DFT results

With AM05, we obtain for SnMg2S3O [Cm, #8] (under +1.8% shear between [001] and [010]) a calculated E_gap of 0.44 eV.
As measured, unstrained MgTiO3 (geikielite, R-3) has a band gap of 3.7 eV. Calculations on LiNbO3-type magnesium titanate (uniaxially strained by -0.5% along [0001]) with DFT-LDA yield a calculated minimum direct energy gap of 3.536 eV.
Calculations on AgZnCaBa [Amm2, #38] with PET-OMAD-S (machine-learned potential) yield a B0 of 25 GPa.
In the lab, unstrained ZnO (P63mc) shows a volume of 11.90 Å³/atom (298 K, diffraction). With PET-OMat-S (machine-learned potential), we obtain for B1 zinc oxide (uniaxially strained by -0.5% along [001]) a volume per atom of 10.2 Å3/atom.
With DFT-LDA, we obtain for Al2ZnMg3Ba4 [Cm, #8] a volume per atom of 30.6 Å3/atom.
Calculations on Mg2CaNSb [P4/mmm, #123] with DFT (PBEsol) yield a B0 of 73 GPa.
Calculations on CsRbGeBr4 [I4mm] (-2% biaxial strain in the (110) plane) with GW (G0W0@r²SCAN) yield a calculated minimum direct energy gap of 2.155 eV.
With r2SCAN meta-GGA, we obtain for Al2BaSe2Te2 [Cccm, #66] (uniaxially strained by -1% along [100]) a lowest optical phonon frequency at Γ (imaginary shown as negative) of 27.64 cm⁻¹, a direction-averaged optical dielectric constant of 5.308 and a long-wavelength index of refraction (isotropic average) of 2.304.
Calculations on LaNi4Cu [F-43m] with DFT (PBEsol) yield a density of states N(E) averaged over approximately EF ± 0.2 eV of 1.059 states/eV per atom.
Calculations on SnSrSe2 [R-3m, #166] with evGW@r²SCAN yield a calculated E_gap of 1.74 eV.
With LC-ωPBE, we obtain for Sc4Se3SCl4 [Fmm2, #42] a calculated E_gap of 7.19 eV.
Calculations on Zn2Au8ScHf [P-1, #2] (at p = 4.5 GPa) with HSE12s yield a density of states N(E) averaged over approximately EF ± 0.4 eV of 0.281 states/eV per atom.
With DFT (PBEsol), we obtain for BiInO3 [R3c] a lowest optical phonon frequency at Γ (imaginary shown as negative) of 83.13 cm⁻¹, an isotropic average of the lattice thermal conductivity tensor at 300 K of 4.649 W/m·K, a κph(300 K) perpendicular to the c axis of 4.556 W/m·K, a lattice thermal conductivity in the c direction at 300 K of 4.836 W/m·K and a mean κ_lat of the monoisotopic crystal at T = 300 K of 4.650 W/m·K.
Calculations on ZrTlLiF6 [P312, #149] ((0001)-plane biaxial strain: -1.5%) with BEEF-vdW yield a calculated E_gap of 5.52 eV.
With HSE06 hybrid DFT, we obtain for ordered MgSe0.5Te0.5 [I-42d, #122] ((100)-plane biaxial strain: +1.5%) a calculated E_gap of 3.19 eV.
With r²SCAN-L, we obtain for GaCu2Ca2 [C2/m, #12] a density of states N(E) averaged over approximately EF ± 0.4 eV of 0.503 states/eV per atom.